marcasite-type RuAs2 (space group Pnnm) by SCAN => lattice parameter a 5.413 Å, cell length b 6.177 Å, unit-cell parameter c 2.980 Å [experimental value: a = 5.428, b = 6.183, c = 2.969 Å (diffraction, on the paper's own axes)]
HfRh (space group Pm-3m) by r2SCAN => lattice parameter a 3.249 Å [experimental value: a = 3.227 Å (experimental value quoted from Pearson's Handbook)]
D022 VNi₃ by revTPSS => lattice parameter a 3.478 Å, unit-cell parameter c 7.102 Å [experimental value: a = 3.55 Å (TiAl3 type (DO22))]
cadmium arsenide (Cd₃As₂) (space group I4₁/acd) by RPBE => lattice parameter a 13.067 Å, unit-cell parameter c 26.308 Å [experimental value: a = 12.6, c = 25.4 Å (tetragonal)]